{"formula": "Ca3GaP3", "sg": "#62", "xc": "r2SCAN meta-GGA", "r2SCAN gap without the coupling [eV]": 0.93}
{"formula": "C2H2AgN3", "sg": "#2", "xc": "r2SCAN meta-GGA", "r2SCAN gap without the coupling [eV]": 3.73}
{"formula": "ScTaSi2O8", "sg": "I-4m2", "xc": "r2SCAN meta-GGA", "r2SCAN gap without the coupling [eV]": 4.16}
{"formula": "Cs3LaBr6", "sg": "#15", "xc": "r2SCAN meta-GGA", "r2SCAN gap without the coupling [eV]": 4.39}
{"formula": "Cs2PdH2", "sg": "I4/mmm", "xc": "r2SCAN meta-GGA", "r2SCAN gap without the coupling [eV]": 1.63}
{"formula": "Fr2SrF4", "sg": "#139", "xc": "r2SCAN meta-GGA", "r2SCAN gap without the coupling [eV]": 5.92}
{"formula": "C5H5Br2N", "sg": "#29", "xc": "r2SCAN meta-GGA", "r2SCAN gap without the coupling [eV]": 2.76}
{"formula": "C19H18N2", "sg": "#2", "xc": "r2SCAN meta-GGA", "r2SCAN gap without the coupling [eV]": 2.50}
{"formula": "KCu3Se2", "sg": "#12", "xc": "r2SCAN meta-GGA", "r2SCAN gap without the coupling [eV]": 0.39}
{"formula": "Li2PbP2O7", "sg": "#155", "xc": "r2SCAN meta-GGA", "r2SCAN gap without the coupling [eV]": 5.04}
{"formula": "PdBr2", "sg": "#15", "xc": "r2SCAN meta-GGA", "r2SCAN gap without the coupling [eV]": 0.77}
{"formula": "KTeS3", "sg": "P-1", "xc": "r2SCAN meta-GGA", "r2SCAN gap without the coupling [eV]": 1.50}
{"formula": "Ti4SnO10", "sg": "#2", "xc": "r2SCAN meta-GGA", "r2SCAN gap without the coupling [eV]": 2.29}
{"formula": "tetragonal PbBi2Nb2O9", "experimental value": "PbBi2Nb2O9 (Cmc21): optical gap = 2.88 eV (at an unstated temperature, by diffuse reflectance, on a powder)", "xc": "r2SCAN meta-GGA", "r2SCAN gap without the coupling [eV]": 1.65}
{"formula": "K2Hg3F8", "sg": "C2/m", "xc": "r2SCAN meta-GGA", "r2SCAN gap without the coupling [eV]": 2.46}
{"formula": "Cd2SnS4", "sg": "#82", "xc": "r2SCAN meta-GGA", "r2SCAN gap without the coupling [eV]": 1.83}